compound & symmetry & case & method & remark & result & experiment \\
\hline
BiO6Sr2Ti & P4/mmm, No. 123 & on the lattice of Sr2TiNbO6 & GGA-PBEsol & - & density of states within about 0.2 eV of the Fermi energy 0.082 states/eV per atom & - \\
CoNiSi2 & P4/mmm, No. 123 & - & PET-OMat-S (machine-learned potential) & - & volume per atom 10.9 Å³ per atom & - \\
CoNi2PtSi4 & P21/m, No. 11 & +0.8% biaxial strain in the (001) plane & LDA (VWN) & - & density of states within about 0.4 eV of the Fermi energy 0.308 states/eV per atom & - \\
SeSnTeZn & P4/mmm, No. 123 & - & GGA-PBEsol & - & density of states within about 0.2 eV of the Fermi energy 0.308 states/eV per atom; Fermi-surface average of vF 6.974 10⁵ m/s & - \\
LiRh & P-6m2, No. 187 & - & PBE+rVV10L & - & density of states within about 0.2 eV of the Fermi energy 0.789 states/eV per atom; Fermi-surface average of vF 4.257 10⁵ m/s & - \\
CdTiO2Se & P4/mmm & - & RPBE & - & density of states within about 0.2 eV of the Fermi energy 0.162 states/eV per atom; Hill-averaged shear modulus GH 53.68 GPa; Young's modulus (Voigt–Reuss–Hill average) 136.2 GPa; elastic constant C11 312.3 GPa; elastic constant C12 108.6 GPa; elastic constant C13 25.20 GPa & - \\
CuSi4 & Ccce, No. 68 & - & r²SCAN & - & density of states within about 0.4 eV of the Fermi energy 0.318 states/eV per atom & - \\
wurtzite CdSe & P63mc & +2% uniaxial strain along [0001], other dimensions held & bond-order (force field) & - & strain energy 3.067 meV/atom; uniaxial normal stress (compression negative) 1.767 GPa & - \\
manganese germanium nitride (MnGeN2) & P3m1, No. 156 & -1% biaxial strain in the (0001) plane & GGA-PBE & not the ground state; doubtful & magnetic moment 0.57 μ_B/atom & - \\
lithium aluminum chloride (LiAlCl4) & P-4m2, No. 115 & - & PBE+D3(BJ) & - & volume per atom 19.6 Å³ per atom & LiAlCl4 (P21/c): volume = 24.63 Å³/atom (diffraction) \\
GeN4Si2 & R3m, No. 160 & +1.5% uniaxial strain along [0001] & GGA-PBE & - & lowest zone-center optical phonon frequency (negative if imaginary) 212.3 1/cm; one-third of the trace of the high-frequency dielectric tensor 5.898 & - \\
GeNbO4 & R-3m, No. 166 & - & GGA-PBEsol & doubtful: it includes the strain energy of another functional's geometry & formation enthalpy -1.89 eV atom⁻¹ & - \\
Be3S4Se2Zn3 & Cm, No. 8 & +0.5% uniaxial strain along [001] & GGA-PBE & - & volume per atom 18.3 Å³ per atom & - \\
NbO6RuSr2 & P4/mmm, No. 123 & -1.5% biaxial strain in the (001) plane & GGA-PBE & - & unit-cell edge length a 3.972 Å; lattice constant c 8.034 Å; ρ_calc 6.096 g/cc; average nearest-neighbour interatomic distance 2.123 Å; shortest bond length from Ru to its first coordination sphere 1.986 Å; d_max from Ru to its first coordination shell 2.046 Å & - \\
YCo4Al8 & I4/mmm & - & PET-OMat-S (machine-learned potential) & - & elastic constant C44 65.13 GPa; νH 0.235; speed of sound (longitudinal, polycrystalline) 6.973 km/s; transverse wave speed cT in a polycrystalline solid 4.103 km/s; Debye temperature ΘD from the average sound velocity 558.2 K & - \\
AgFLuP & R3m, No. 160 & - & PBE+D3(BJ) & - & lowest zone-center optical phonon frequency (negative if imaginary) 84.38 1/cm & - \\
CdTe2Zn & R3m, No. 160 & +2.25% biaxial strain in the (0001) plane, other dimensions held & MACE-MPA-0 (machine-learned potential) & - & strain energy 8.876 meV/atom; average in-plane stress (σxx + σyy)/2 (tensile > 0) 1.805 GPa & - \\
Br3Cl3Cs2Pb2 & P-4m2, No. 115 & at 2 GPa & GGA-PBEsol & - & harmonic mean of the directional hole effective masses 0.117 mₑ & - \\
O12P3RbSn2 & R-3, No. 148 & +1.6% uniaxial strain along [0001], other dimensions held & PET-MAD-S 1.6 (machine-learned potential) & - & strain energy 1.780 meV/atom; uniaxial normal stress (compression negative) 2.638 GPa & - \\
Bi4MnO8 & P63mc, No. 186 & - & PBE+U & - & magnetic moment 0.26 μ_B/atom & - \\
Cl5O4Re2 & P1, No. 1 & +0.75% biaxial strain in the (001) plane & r2SCAN+rVV10 & doubtful & harmonic mean of the directional hole effective masses 5.436 mₑ & - \\
Hf2N2OTi & I4/mmm, No. 139 & - & GGA-PBEsol & - & ρ_calc 11.52 g/cc; average nearest-neighbour interatomic distance 2.174 Å; unit-cell edge length a 3.136 Å; lattice constant c 13.16 Å; average of the 6 shortest interatomic distances from the Hf site 2.215 Å & - \\
CGe5 & P-62m, No. 189 & - & LDA & - & density of states within about 0.4 eV of the Fermi energy 0.070 states/eV per atom & - \\
Li2Se2Tl & I4/mmm, No. 139 & - & vdW-DF-cx & - & density of states within about 0.2 eV of the Fermi energy 0.522 states/eV per atom & - \\